Formula, Symmetry, Case, expt., Method, Calculated lowest direct band-gap energy E_dir [eV]
tetragonal Pb2AlTaO6, "P4/mmm, tetragonal", +0.5% (001) biaxial strain, -, HSE06@PBE, 2.962
cubic Sr4Cl5F3, "P-43m, cubic", with the lattice vectors of Ca4Cl5F3, -, HSE06@PBE, 6.931
Sn2S3Se, P3m1, -, -, PBE+D3(BJ), 0.924
AlB5N6, P3m1, -, -, r²SCAN+D3(BJ), 5.224
wurtzite AlAs, -, with the lattice vectors of GaAs, "unstrained AlAs (zincblende, F-43m): smallest direct gap = 2.95 eV (300 K)", HSE06 hybrid DFT, 2.553
orthorhombic ordered AlSe0.5S0.5, "Pmn21, orthorhombic", -, -, HSE06 hybrid DFT, 2.490
tetragonal YTaO4, "P-4m2, tetragonal", -, "YTaO4 (C2/c): optical gap = 5.0 eV (single crystal, absorption edge from Tauc plots of polarized transmittance)", optB88-vdW, 2.849
PbCdGeS4, I-4, -, -, PBE0@PBE, 3.846
rocksalt PbTe, "Fm-3m, cubic", at 1.5 gigapascals, "PbTe (rocksalt, Fm-3m) at ambient pressure: smallest direct gap = 0.32 eV (300 K, direct)", GGA-PBEsol, 0.579
monoclinic AlNbO4, "P21/c, monoclinic", -, -, WC, 2.128
tetragonal ordered Ga0.75In0.125Al0.125N, "P-42m, tetragonal", +0.5% (001) biaxial strain, -, HSE06@PBE, 2.756
orthorhombic ZrO2, "Pca21, orthorhombic", "+2% (001) biaxial strain, out-of-plane dimension fixed", "unstrained ZrO2 (monoclinic, P21/c): smallest direct gap = 5.3 eV (electron energy loss spectroscopy)", r2SCAN meta-GGA, 4.521
W2SSe3, P-3m1, -, -, GFN1-xTB (tight binding), 1.963
MgCd3Zn2S6, P3m1, -1.5% uniaxial strain along [1-100], -, HSE06@PBE, 2.227
zincblende AgCl, -, -, "AgCl (Fm-3m): smallest direct gap = 5.1 eV (roughly, at an unstated temperature, from the absorption edge)", PBE+D3(BJ), 1.191
marcasite-type RuP2, Pnnm, -, -, GW (G0W0@PBE), 1.387
tetragonal GeHf5N8, "I-4, tetragonal", +2% (001) biaxial strain, -, TPSS, 1.919
MoS2, -, free-standing 2D crystal, -, GGA-PBE, 1.810
Cd3ZnS4, P-43m, -, -, HSE06@PBE, 2.319
orthorhombic TiSiO4, "Cmmm, orthorhombic", -1% [001] uniaxial strain, -, GW (G0W0@PBE), 2.712
lonsdaleite (C), -, -, "C (diamond, Fd-3m): smallest direct gap = 7.4 eV (single crystal, 300 K, type IIa, optical)", GGA-PBE, 4.958
hafnon (HfSiO4), -, under +4.5% shear between [110] and [001], -, HSE06@PBE, 7.843
tetragonal Tl2HCl, "P4/mbm, tetragonal", -, -, HSE06@PBE, 2.113
hexagonal ScTlS2, "P63/mmc, hexagonal", -, -, HSE06 hybrid DFT, 2.711